Computed values

According to WC, ZnTe (P6₄22) (-1.2% isotropic strain within the (112̄0) plane) has an effective mass of electrons of 0.06 m_e. In the lab, unstrained ZnTe (F-43m) shows an electron mass of 0.13 m_e.

At the DFT-r2SCAN level, SrCaHf2O6 (I-42m) shows an effective mass of electrons of 0.79 m_e.

At the TASK level, COTe (R3m) (+2% uniaxial strain along [11-20], other dimensions held) (remark: doubtful) shows an effective mass of electrons of 1.77 m_e.

According to DFT-r2SCAN, Hf2ZrMoO8 (P-42m) (remark: doubtful) has an effective mass of electrons of 2.14 m_e.

According to r2SCAN+D3(BJ), CO₂ (C2/c) (at p = 1.5 GPa) has an effective mass of electrons of 0.68 m_e.

According to DFT-PBEsol, BaZrN2 (P4/nmm) (+3% uniaxial strain along [001]) has an effective mass of electrons of 0.27 m_e.

According to DFT-r2SCAN, In2Ga5P7 (R3m) (+4.5% uniaxial strain along [0001], other dimensions held) has an effective mass of electrons of 0.09 m_e.

At the DFT-PBEsol level, SnGeSi₃ (Imm2) (remark: doubtful: the gap is so narrow that the bands may be inverted) shows an effective mass of electrons of 0.27 m_e.

At the DFT-r2SCAN level, wolframite-type GaTaO₄ (P2/c) (+2% isotropic strain within the (001) plane) shows an effective mass of electrons of 0.92 m_e.

According to DFT-r2SCAN, SrAl₂HfO₆ (R32) has an effective mass of electrons of 0.72 m_e.

According to rSCAN, LuTaS4 (P2/c) has an effective mass of electrons of 1.21 m_e.

At the MS-B86bl level, SrSnZr2O6 (R3) (at 4 GPa) shows an effective mass of electrons of 0.75 m_e.